## NiAl (nickel monoaluminide) in #194
PET-OMat-S (machine-learned potential) results
remark: without LO-TO splitting
top zone-centre optical mode: 303 cm^-1

## In2AgPSe2 in #119, +0.5% (001) biaxial strain
GGA-PBEsol results
remark: without LO-TO splitting
top zone-centre optical mode: 306 cm^-1

## ZnTi in #129, with the lattice vectors of TiAg
GGA-PBEsol results
remark: without LO-TO splitting
top zone-centre optical mode: 231 cm^-1

## InBi (indium monobismuthide) in #129, +1.6% (001) biaxial strain
HSE06 results
remark: without LO-TO splitting
top zone-centre optical mode: 123 cm^-1

## Li4Rb2KCsTe4 in #107
r²SCAN+D4 results
remark: without LO-TO splitting
top zone-centre optical mode: 322 cm^-1

## Y2Ge2O7 in C2/m, +2% biaxial strain in the (001) plane, other dimensions held
r²SCAN results
remark: without LO-TO splitting
top zone-centre optical mode: 928 cm^-1

## SiS2 (silicon(IV) sulfide) in #154
GGA-PBEsol results
remark: without LO-TO splitting
top zone-centre optical mode: 534 cm^-1
experiment: SiS2 (bulk chain structure of edge-sharing tetrahedra, Ibam): highest zone-centre phonon 630 cm⁻¹ (Raman)

## WGe in #198
MACE-MPA-0 (machine-learned potential) results
remark: without LO-TO splitting
top zone-centre optical mode: 244 cm^-1

## SnPbSSe in #10, -1.5% uniaxial deformation along [100]
GGA-PBEsol results
remark: without LO-TO splitting
top zone-centre optical mode: 204 cm^-1

## AlB2P2As in Imm2, at 2.5 GPa
r²SCAN results
remark: without LO-TO splitting
top zone-centre optical mode: 726 cm^-1

## Ga2In2As3Sb in #156, at p = 0.5 GPa
GGA-PBEsol results
remark: without LO-TO splitting
top zone-centre optical mode: 247 cm^-1

## ordered AlAs0.2Sb0.8 in #119
GGA-PBEsol results
remark: without LO-TO splitting
top zone-centre optical mode: 343 cm^-1

## AsTe in #139
rVV10 results
remark: without LO-TO splitting
top zone-centre optical mode: 204 cm^-1

## 2H-Si0.5Ge0.5
r²SCAN results
remark: without LO-TO splitting
top zone-centre optical mode: 413 cm^-1
experiment: Si0.5Ge0.5 (diamond-type random alloy, Fd-3m): highest zone-centre phonon 490 cm⁻¹ (film, 300 K, Raman scattering)

## NiPdScMg in #216
SOGGA results
remark: without LO-TO splitting
top zone-centre optical mode: 295 cm^-1

## Ti2GeO in #166
SevenNet-0 (machine-learned potential) results
remark: without LO-TO splitting
top zone-centre optical mode: 342 cm^-1